Q: What does r2SCAN meta-GGA give for Ca8Mg5Zn (space group Cmmm) (at 1 GPa)?
A: The electronic density of states near the Fermi level (within about 0.4 eV) is 0.725 states/eV per atom.

Task: estimate the r2SCAN meta-GGA result for Hf2W7 (space group P-3m1) (-3% biaxial strain in the (0001) plane).
Answer: lattice parameter a 4.426 Å, c lattice constant 8.679 Å, density 18.54 g/cm^3, mean NN distance 2.714 Å, min. Hf–1NN distance 2.730 Å and longest Hf–neighbour distance in the first coordination sphere 3.198 Å

Task: estimate the r2SCAN meta-GGA result for vanadium(IV) oxide (space group Fm-3m, #225) (on the lattice of WO2).
Answer: mean NN distance 2.130 Å and ⟨d⟩ from the V site to its 8 NNs 2.130 Å

Q: What does DFT (PBEsol) give for Zn4SeTe2S (space group Cm, #8) (+0.8% uniaxial strain along [001])?
A: The atomic volume is 24.3 Å³/atom.

Task: estimate the mBJ result for SrHOCl (space group P63mc, #186) (+2.25% biaxial strain in the (11-20) plane).
Answer: theoretical VBM–CBM gap 7.56 eV

Q: What does r2SCAN meta-GGA give for InGaAl8As4Bi6 (space group Pm, #6)?
A: The density is 5.638 g/cm^3, the mean NN distance is 2.584 Å, the lattice parameter a is 7.498 Å, the unit-cell edge length b is 4.325 Å, the c lattice constant is 17.92 Å and the angle β between the conventional lattice vectors a and c is 97.98 deg.

Task: estimate the SevenNet-l3i5 (machine-learned potential) result for Ag12CuAu (space group Cmmm) (-0.5% uniaxial strain along [100]).
Answer: E_strain 0.059 meV per atom and σ (uniaxial, tension positive) -0.208 GPa

Task: estimate the DFT (PBEsol) result for In4NPAs2 (space group P3m1) (at 4 GPa).
Answer: atomic volume 22.8 Å³/atom

Task: estimate the SevenNet-l3i5 (machine-learned potential) result for PtPd3Ni4 (space group I4/mmm, #139) (+1.5% biaxial strain in the (001) plane).
Answer: E_strain 2.763 meV per atom and mean in-plane stress σ_∥ (positive = tensile) 2.092 GPa

Q: What does DFT (PBEsol) give for Fe2Pt2Pd5 (space group C2/m) (spins alternating (110) planes)?
A: The density is 13.52 g/cm^3 and the mean NN distance is 2.671 Å.

Q: What does LAK give for Ti3Mo (space group Immm, #71) (remark: doubtful: it includes the strain energy of another functional's geometry)?
A: The formation enthalpy is -0.02 eV atom⁻¹.

Q: What does SevenNet-0 (machine-learned potential) give for Nb6WSi (space group Pm-3) (remark: without LO-TO splitting)?
A: The top zone-centre optical mode is 231 cm-1.

Task: estimate the r2SCAN meta-GGA result for Sc2TiCu (space group P4/mmm) (-1.5% uniaxial strain along [001], other dimensions held).
Answer: electronic density of states near the Fermi level (within about 0.2 eV) 1.129 states/eV per atom, ⟨v_F⟩ 2.449 10⁵ m/s, E_strain 1.703 meV per atom and σ (uniaxial, tension positive) -1.651 GPa

In the lab, Kr (P63/mmc) shows a = 4 Å (film, 26 K). In the lab, Kr (solid, Fm-3m) at ambient pressure shows a density of 2.8 g/cm³.
Q: What does HSE06+D3 give for krypton (space group P63/mmc, #194) (at 0.5 GPa)?
A: The lattice parameter a is 4.043 Å, the c lattice constant is 6.596 Å, the density is 2.981 g/cm^3, the mean NN distance is 4.040 Å, the min. Kr–1NN distance is 4.040 Å and the longest Kr–neighbour distance in the first coordination sphere is 4.043 Å.

Q: What does RPA@r²SCAN give for Ta2Nb2C3 (space group C2/m, #12)?
A: The formation enthalpy is -0.71 eV atom⁻¹.

Task: estimate the DFT (PBEsol) result for Pb2AlNbO6 (space group Fm-3m).
Answer: mean high-frequency relative permittivity 6.861, polarization-averaged long-wavelength refractive index 2.619 and birefringence Δn (n_e − n_o) 0.000